Computed values

[HSE12] Si3Ge2Sn (P3m1): calculated E_g^dir = 0.597 eV
[HSE06] LiLa2CuO2Se2 (P-4m2): calculated E_g^dir = 3.068 eV, harmonic mean of the directional hole effective masses = 0.611 m0
[HSE06] Al5AsSb4 (I-4): calculated E_g^dir = 2.213 eV
[HSE06] AuAgIn2O4 (P-6m2), P = 4 GPa: calculated E_g^dir = 2.339 eV
[B3PW91] CsKPdCl4 (Pmmm), biaxial ε_∥ = -3%, (001) plane: calculated E_g^dir = 3.477 eV
[HSE06] 4H-SiC, biaxial ε_∥ = -1.2%, (0001) plane: calculated E_g^dir = 4.410 eV; vs observed: unstrained SiC (3C, F-43m): smallest direct gap 6.0 eV (298 K)
[DD-r2SCANH] RbLiBr2 (Immm), -1.5% uniaxial strain along [100]: calculated E_g^dir = 7.337 eV
[HSE06] Ge2C (I-4m2) (remark: doubtful): calculated E_g^dir = 0.439 eV
[LDA] Na2GeSeTe (P2_1/m): calculated E_g^dir = 1.134 eV
[r2SCAN+D3(BJ)-ATM] wurtz-kesterite Ag2ZnSiS4, ε_biax = +3% in the (010) plane, all other strains zero: calculated E_g^dir = 2.183 eV; vs observed: unstrained Ag2ZnSiS4 (Pc): optical gap 3.28 eV (at an unstated temperature, by diffuse reflectance spectroscopy)
[GW (G0W0@r2SCAN)] BaYSe2F (P4/mmm): calculated E_g^dir = 3.337 eV
[HSE06] AgZn3InS5 (P1), P = 2 GPa: calculated E_g^dir = 2.534 eV
[BEEF-vdW] rhombohedral BaTiO3, biaxial ε_∥ = +0.8%, (11-20) plane: calculated E_g^dir = 3.208 eV; vs observed: unstrained BaTiO3 (tetragonal, P4mm): smallest direct gap 3.13 eV (single crystal, 298 K, from k^2 extrapolation, optical absorption edge)
[HISS] Ga5N4As (Imm2) (remark: doubtful): calculated E_g^dir = 0.390 eV
[rev-vdW-DF2] Ti2IClBr4 (Pm): calculated E_g^dir = 0.186 eV
[HSE06] CsRbTl2Hg2S4 (P2): calculated E_g^dir = 2.238 eV
[HSE06] SrZnOTe (P6_3mc): calculated E_g^dir = 2.817 eV
[HSE06] tetragonal zircon BiVO4, biaxial ε_∥ = -0.8%, (001) plane: calculated E_g^dir = 3.657 eV
[evGW0@r2SCAN] Li2BaI4 (C2/m): calculated E_g^dir = 6.715 eV
[TPSSh] Cd4SeTe3 (Pm), biaxial ε_∥ = -1%, (001) plane: calculated E_g^dir = 1.248 eV
[PBEsol0] Sc3GaN4 (Pmmm), biaxial ε_∥ = +2.4%, (010) plane: calculated E_g^dir = 2.173 eV
[B1WC] BeZn5SSe5 (Pm), P = 1.5 GPa: calculated E_g^dir = 2.682 eV
[DD-r2SCANH] Al2STe2 (Imm2): calculated E_g^dir = 3.801 eV
[r²SCAN] Ca2Zn3STe4 (R3m): calculated E_g^dir = 1.651 eV